DFT results

- Na2AuCoO4 (space group Pm): GGA-PBEsol length of lattice vector a 3.600 Å, cell parameter along the b axis 5.660 Å, lattice parameter c 5.781 Å, density 5.428 g/cc, average nearest-neighbour interatomic distance 1.977 Å, conventional-cell β 108.1 °
- MoOBr₂I₂ (space group No. 12): HSE DOS near EF (about ±0.2 eV) 0.138 states/eV per atom
- Co5Al4Pb (space group P4/mmm): HSE lowest zone-center optical phonon frequency (negative if imaginary) -27.04 cm-1
- GaAsS₄ (space group No. 82): r²SCAN (remark: doubtful) harmonic average of the effective mass of holes over crystal directions 0.996 m_0
- TiNb₂Mo (space group No. 225): GGA-PBEsol (remark: without LO-TO splitting) highest phonon wavenumber at q = 0 (without LO–TO splitting) 240 cm-1
- manganese aluminum (MnAl) (space group No. 63): LDA V/N 12.6 Å³ per atom
- Y₂ScRh₃Ni₃In₃ (space group No. 44): rev-vdW-DF2 calculated band gap 0.00 eV
- MgYScPt₂ (space group No. 119): PET-OMat-S (machine-learned potential) (remark: without LO-TO splitting) highest phonon wavenumber at q = 0 (without LO–TO splitting) 334 cm-1
- AsSCl (space group No. 156): HSEsol calculated minimum direct band gap 2.015 eV
- ScGa2 (space group Cmcm): SCAN+rVV10 calculated band gap 0.00 eV
- Ti6HfAl (space group P-6m2): r²SCAN E_f -0.07 eV/atom
- Cd₅SeTe₄ (space group No. 44): r2SCAN0 calculated band gap 2.26 eV; vs expt.: Cd5SeTe4 (alloy, F-43m): band gap = 1.43 eV (photoluminescence)
- InAl₄Sb₅ (space group No. 44): GGA-PBEsol V/N 30.3 Å³ per atom
- KMg3ZnPAs2 (space group Pmm2): PET-OMat-S+D3(BJ) (machine-learned potential) (remark: without LO-TO splitting) highest phonon wavenumber at q = 0 (without LO–TO splitting) 334 cm-1
- MgLaRh₄ (space group No. 216): GGA-PBEsol electron-phonon resistivity at 300 K 56.2 uOhm cm
- CuMnAs (space group No. 129), biaxial ε∥ = -3%, (001) plane: HSE12 (remark: not the ground state; doubtful: it relaxed to a cell whose proportions differ from the given one's by over 8%) calculated band gap 0.00 eV
- mercuric fluoride (HgF₂) (space group No. 156): DD-r2SCANH calculated band gap 3.77 eV
- Fe₂Co₃Sn (space group No. 164): HSEsol V/N 12.5 Å³ per atom
- Mn₂FeSn (space group No. 216): r²SCAN V/N 14.9 Å³ per atom
- FrKBr2 (space group R-3m): AM05 (remark: without LO-TO splitting) highest phonon wavenumber at q = 0 (without LO–TO splitting) 103 cm-1
- cobalt diboride (CoB₂) (space group No. 194): HSE lowest zone-center optical phonon frequency (negative if imaginary) 262.5 cm-1
- KTlGeCl5Br (space group Imm2): DD-RSH-CAM calculated band gap 3.98 eV
- Y₃Rh₂Ag (space group No. 123), biaxial ε∥ = +0.75%, (001) plane: r²SCAN mean in-plane normal stress in the tension-positive convention 0.901 GPa
- germanium dioxide (GeO₂) (space group No. 33), under uniaxial strain of +1% in the [100] direction: GGA-PBEsol static dielectric constant 5.5; vs expt.: unstrained GeO2 (P42/mnm): static permittivity = 14.5 (single crystal, in the basal plane, infrared reflectance)